CBr3F (Pnma) (at 6 GPa) was studied in r2SCAN+D3(BJ) (remark: doubtful), where its electron effective mass equals 2.80 m_e.
3R-MoSe2 (R3m) (+1% uniaxial strain along [0001]) was studied in HLE17 (remark: doubtful), where its electron effective mass equals 0.77 m_e. Experiment gives MoSe2 (1H monolayer, P63/mmc) an electron mass of 0.8 m_e (monolayer, temperature dependence of Shubnikov-de Haas oscillation amplitude).
C4H20Cl6Ir2O6 (P-1) (+3% uniaxial strain along [100], other dimensions held) was studied in rVV10 (remark: doubtful), where its electron effective mass equals 3.73 m_e.
Within PBEsol, Ca2 Cl3 Cs2 F1 H2 (Cmcm, orthorhombic) is found to have an electron effective mass of 0.57 m_e.